PBEsol predicts that AsHgLaO (P4/nmm) has a lowest Γ-point phonon frequency excluding acoustic modes (imaginary reported as negative) of 36.28 cm⁻¹.
LDA predicts that AlAsBiIn (P222$_{1}$) has a bulk modulus K of 52 GPa.
MACE-MPA-0+D3(BJ) (machine-learned potential) gives Ba$_{4}$Hf$_{3}$O$_{10}$ (I4/mmm) a cell volume per atom of 15.5 Å³ per atom.
r²SCAN predicts that Ga$_{2}$GeMg (P4/mmm) (remark: doubtful: it relaxed to a cell whose proportions differ from the given one's by over 8%) has a formation enthalpy of 0.04 eV per atom.
HSE06 predicts that GeMnNa$_{2}$S$_{4}$ (I$\bar{4}$) has an orientationally averaged effective hole mass (harmonic average) of 2.019 m₀ and a maximum local spin moment of 4.450 μ_B.
PET-MAD-S 1.6 (machine-learned potential) predicts that Br$_{3}$Ca$_{3}$P (Pm$\bar{3}$m) has a cell volume per atom of 28.9 Å³ per atom.
HISS gives Cd8Se5Te3 (P3m1) a calculated lowest direct bandgap of 1.248 eV.
PBEsol predicts that HfMg$_{2}$O$_{4}$ (C2/m) (remark: without LO-TO splitting) has a top zone-centre optical mode of 725 cm⁻¹.
AM05 gives Cd$_{2}$Co$_{4}$InMn (Pmmm) (on the lattice of MnCo4Al2In) a total magnetic moment per atom of 0.56 μ_B/atom.
LDA gives FH$_{4}$K$_{5}$ (R$\bar{3}$m) a calculated lowest direct bandgap of 3.280 eV.
PBEsol gives GaB4As2P2Sb (P1) a Vickers hardness (empirical model) of 15.39 GPa, a speed of sound (longitudinal, polycrystalline) of 7.247 km s⁻¹, a transverse sound velocity v$_{t}$ of the polycrystalline aggregate of 4.536 km s⁻¹ and a θ$_{D}$ from the mean sound velocity of 603.6 K.
r²SCAN gives AgMo$_{6}$Rh (Pm$\bar{3}$) a mean density of states in a window of roughly ±0.2 eV centred on E$_{F}$ of 1.130 states/eV per atom.
MACE-MPA-0 (machine-learned potential) predicts that Pb4CdSTe4 (R-3m) (+1% uniaxial strain along [1-100]) has a strain energy of 0.393 meV per atom and a stress along the uniaxial loading direction (positive for tension) of 0.384 GPa.
HSE06 gives RuSi (Pnma) a mean density of states in a window of roughly ±0.2 eV centred on E$_{F}$ of 0.398 states/eV per atom.
r²SCAN gives Cl$_{6}$RbV (R$\bar{3}$) a unit cell dimension a of 9.271 Å, a unit-cell parameter c of 8.503 Å, a theoretical density of 2.748 g/cm³ and a mean nearest-neighbour distance of 2.416 Å.
rMGGAC predicts that GeIr (P2$_{1}$3) has a mean density of states in a window of roughly ±0.2 eV centred on E$_{F}$ of 0.154 states/eV per atom.
LDA gives CrIn$_{4}$ (Im$\bar{3}$m) a mean density of states in a window of roughly ±0.2 eV centred on E$_{F}$ of 0.189 states/eV per atom.
PBEsol gives CaLi$_{4}$Sb$_{2}$ (R$\bar{3}$m) a formation enthalpy of -0.78 eV per atom.
PET-OMat-S (machine-learned potential) gives 4H-SZn (+2.4% biaxial strain in the (0001) plane) a strain energy of 10.35 meV per atom and an average in-plane stress (σ$_{xx}$ + σ$_{yy}$)/2 (tensile > 0) of 3.276 GPa.
LDA gives Au2CrO2 (P-3m1) a spin polarisation near the Fermi level of 86.94 % and a maximum local spin moment of 2.499 μ_B.
PET-OMat-S (machine-learned potential) predicts that Mn$_{2}$PtW (P4/mmm) (+0.8% uniaxial strain along [110]) has a cell volume per atom of 13.8 Å³ per atom.
mBEEF gives Ge$_{2}$Sc (Cmcm) (+2% biaxial strain in the (001) plane, other dimensions held) (remark: doubtful: the cell isn't fully relaxed) a mean density of states in a window of roughly ±0.2 eV centred on E$_{F}$ of 0.406 states/eV per atom, a strain energy of 9.557 meV per atom and an average in-plane stress (σ$_{xx}$ + σ$_{yy}$)/2 (tensile > 0) of 3.501 GPa.
HSE06 predicts that CoGaLa$_{2}$Sb (P4/mmm) (remark: doubtful: it includes the strain energy of another functional's geometry) has a formation enthalpy of -0.66 eV per atom.
MACE-MPA-0 (machine-learned potential) predicts that BaLaNO (R3m) (+1.5% biaxial strain in the (10-10) plane, other dimensions held) has a lowest Γ-point phonon frequency excluding acoustic modes (imaginary reported as negative) of 31.08 cm⁻¹.
HSE06 gives Pt2Mo-type VNi2 (Immm) (+0.8% biaxial strain in the (010) plane) a cell volume per atom of 11.1 Å³ per atom. When unstrained VNi2 (Immm) is measured, the volume is 11.57 Å³/atom (diffraction).
LDA predicts that Cu$_{2}$SrZn$_{2}$Zr (P$\bar{3}$m1) has a cell volume per atom of 18.5 Å³ per atom.
optPBE-vdW predicts that L12 TiPd3 (Pm-3m) has a cell volume per atom of 15.2 Å³ per atom. As measured, it has a volume of 13.94 Å³/atom (diffraction).
r²SCAN gives K$_{2}$LiNaSSe (Pmm2) (-0.5% biaxial strain in the (100) plane) a static dielectric constant ε$_{0}$ of 9.2.
r²SCAN predicts that Cd$_{3}$SeTe$_{3}$Zn (Cm) (remark: doubtful) has an average electronic part of the relative permittivity of 7.497 and a long-wavelength index of refraction (isotropic average) of 2.738.
r²SCAN predicts that CGaOY (R$\bar{3}$m) (-3% uniaxial strain along [1-100]) (remark: without LO-TO splitting) has a top zone-centre optical mode of 667 cm⁻¹.
r²SCAN+D3(BJ) predicts that tetradymite-type Bi$_{2}$SeTe$_{2}$ (+1.8% shear strain between [11-20] and [1-100]) has a mean nearest-neighbour distance of 3.045 Å, a shortest Bi–X distance (X in the first shell) of 3.034 Å and a longest Bi–X distance (X = first-shell neighbor) of 3.103 Å.
r²SCAN gives CaLaFe2C2 (Imma) a cell volume per atom of 16.5 Å³ per atom.